DFT results

Within revPBE+D3, K2AgIn3Se6 [C2/c] is found to have a cell volume per atom of 30 Å³/atom. As measured, it has a volume of 29.69 Å³/atom (293 K, diffraction).
Within r2SCAN meta-GGA, cubic ZrO2 [Fm-3m] (remark: without LO-TO splitting) is found to have a top zone-centre optical mode of 574 cm-1. When ZrO2 (monoclinic, P21/c) is measured, the highest zone-centre phonon is 757 cm⁻¹ (highest Raman-active mode, Raman spectroscopy).